Calculated properties

Calculations on antifluorite magnesium silicide with GW (G0W0 from PBE) yield a calculated bandgap energy of 0.54 eV. In the lab, it shows a band gap of 0.77 eV (extrapolated to 0 K).

Calculations on InBSb₂ in P4̄m2 with DFT (PBEsol) (remark: without LO-TO splitting) yield a highest Γ-point phonon frequency of 490 cm⁻¹.